{"compound": "Ga2 Ge1 Te1", "space_group": "Pmc2₁", "method": "G0W0 from r2SCAN (with r2SCAN's spin-orbit coupling added)", "calculated least direct gap by G0W0 with spin-orbit coupling [eV]": 1.03, "calculated excess of the least direct gap over the band gap by G0W0 with spin-orbit coupling [eV]": 0.16}
{"compound": "O7 Ra2 U2", "space_group": "Cmcm", "method": "r2SCAN+U", "shear modulus [GPa]": 47, "Young's modulus [GPa]": 122}
{"compound": "La4 O12 Ti3(0001) surface", "space_group": "R32", "method": "DFT-r2SCAN", "remark": "may be polar", "surface energy [J/m²]": 1.28}
{"compound": "B22 P3 S4", "space_group": "P3̄m1", "method": "DFT-r2SCAN", "bulk modulus [GPa]": 70}
{"compound": "O2 Sr1", "space_group": "I4/mmm", "system": "temperature: 300", "method": "PET-MAD, anharmonic (SCPH), static frequency at 300 K, on a structure that the potential relaxed and DFT didn't", "static frequency of the lowest optical mode at Γ at 300 K by SCPH in a learned potential [cm⁻¹]": 136}
{"compound": "Al1 Cu2 In1 S3 Se1", "space_group": "P1", "method": "BSE on r2SCAN", "linear dichroism of the S K edge [Mb]": 0.35, "depth of the S K edge's first peak under the conduction band by the Bethe-Salpeter equation [eV]": 0.1}
{"compound": "W2RhPt3", "space_group": "Pmn21", "method": "DFT-r2SCAN", "magnetic moment [μB per atom]": 0.00}
{"compound": "orthorhombic PdSn", "method": "DFT-r2SCAN", "magnetic moment [μB per atom]": 0.00}
{"compound": "LaOsGe3", "space_group": "I4mm", "method": "r2SCAN+rVV10", "bulk modulus [GPa]": 112}
{"compound": "As2 In2 Mg1 S2 Se2", "space_group": "P3̄m1", "method": "r2SCAN+rVV10", "volume [Å³ per atom]": 24.9}
{"compound": "Co2 Ge6 Ni1", "space_group": "P3̄m1", "method": "DFT-r2SCAN", "formation energy [eV per atom]": -0.06}
{"compound": "Cr2 Ni1 O7", "space_group": "P2₁/c", "system": "temperature: 300", "method": "Boltzmann equation in r2SCAN+U", "remark": "without scattering by spins", "mean lattice thermal conductivity in r2SCAN+U at 300 K [W/(m K)]": 1.49, "lattice thermal conductivity in its worst direction at 300 K by the Boltzmann equation in r2SCAN+U [W/(m K)]": 1.24, "ratio of the best direction's lattice thermal conductivity to the worst's at 300 K by the Boltzmann equation in r2SCAN+U": 1.52}
{"compound": "Au3 Cl1 Rb4", "space_group": "Im3̄m", "system": "carriers: holes", "method": "a thermal average over PBEsol's bands (fitted to HSE06's)", "holes' conductivity mass on HSE06's bands [mₑ]": 0.232}
{"compound": "Al9 F36 Ga1 Mg1 Ni1 Tl2", "space_group": "P1̄", "method": "DFT-r2SCAN", "volume [Å³ per atom]": 12.3}
{"compound": "Au1 La5 Te4", "space_group": "I4/mmm", "method": "DFT-r2SCAN", "density [g/cm³]": 6.94, "cohesive energy [eV/atom]": 4.83, "states at Fermi level [per eV per atom]": 0.784}
{"compound": "Ga5 La3 O12(121̄) surface", "space_group": "Pm", "method": "DFT-r2SCAN", "surface energy [J/m²]": 1.05}
{"compound": "Al1 Be2 P1 Se2(100) surface", "space_group": "Cmc2₁", "method": "DFT-r2SCAN", "surface energy [J/m²]": 0.37}
{"compound": "MoO3", "space_group": "R3", "system": "(3-1-21) surface", "method": "DFT-r2SCAN", "surface energy [J/m²]": 0.48}
{"compound": "In1 Li1 Mo1 Ru1", "space_group": "F4̄3m", "method": "r2SCAN+rVV10", "formation energy [eV per atom]": -0.06}
{"compound": "Mo2 Si6 Ta1", "space_group": "I4/mmm", "method": "DFT-r2SCAN", "formation energy [eV per atom]": -0.43}
{"compound": "Mo3 O7 Zn1", "space_group": "R3", "method": "r2SCANh", "static dielectric constant": 14.7}
{"compound": "MnCo7", "space_group": "Im-3m", "method": "DFT-r2SCAN", "density [g/cm³]": 8.60, "energy above competing phases [meV/atom]": -12, "cohesive energy [eV/atom]": 4.61, "states at Fermi level [per eV per atom]": 0.72}
{"compound": "Ca1 O4 S1", "space_group": "Pmn2₁", "method": "r2SCAN+rVV10", "volume [Å³ per atom]": 12.6, "experimental value": "Ca1 O4 S1 (Cmcm): volume 12.63 Å³/atom (diffraction)"}
{"compound": "antiperovskite Ti₃TlN", "method": "DFT (LDA)", "magnetic moment [μB per atom]": 0.00}
{"compound": "NaCu2SiS2F3", "space_group": "P-4", "system": "(100) surface", "method": "DFT-r2SCAN", "surface energy [J/m²]": 0.68}
{"compound": "Bi1 C1 O3", "space_group": "R3m", "method": "rev-vdW-DF2", "formation energy [eV per atom]": -1.30}
{"compound": "Cr2S3", "space_group": "R-3c", "method": "DFT-HSE06", "calculated least direct gap [eV]": 1.59, "experimental value": "Cr2S3 (R-3): band gap 0.98 eV (powder, UV-Vis absorption)"}
{"compound": "BeIn2SnAs2P2", "space_group": "Fmm2", "method": "DFT-r2SCAN", "volume [Å³ per atom]": 23.9}
{"compound": "O1 Sn3 Zr5", "space_group": "P6₃/mcm", "system": "spin-orbit: if heavy", "method": "the Boltzmann equation for a metal (on r2SCAN's electron-phonon coupling, with PBEsol's spin-orbit correction)", "phonon-limited resistivity at 300 K in r2SCAN, with any correction for spin-orbit coupling [μΩ cm]": 75.66, "phonon-limited resistivity at 300 K along the best direction in r2SCAN, with any correction for spin-orbit coupling [μΩ cm]": 37.44, "ratio of the highest to the lowest resistivity by direction in r2SCAN, with any correction for spin-orbit coupling": 4.13, "mean free path of electrons at 300 K in r2SCAN, with any correction for spin-orbit coupling [nm]": 3.8, "Drude lifetime of the electrons at 300 K in r2SCAN, with any correction for spin-orbit coupling [fs]": 8.4, "resistivity at 300 K of a square wire 8 nm wide in r2SCAN, with any correction for spin-orbit coupling [μΩ cm]": 44.0}
{"compound": "NaAgZn4Sc2O8", "space_group": "P63/mmc", "method": "DFT-HSE06", "calculated least direct gap [eV]": 2.81}
{"compound": "L12 VNi₃", "space_group": "Pm3̄m", "method": "DFT-r2SCAN", "bulk modulus [GPa]": 224}
{"compound": "Bi1 In1 Sn1(101̄0) surface", "space_group": "P6₃/mmc", "method": "r2SCAN+rVV10", "work function [eV]": 4.05}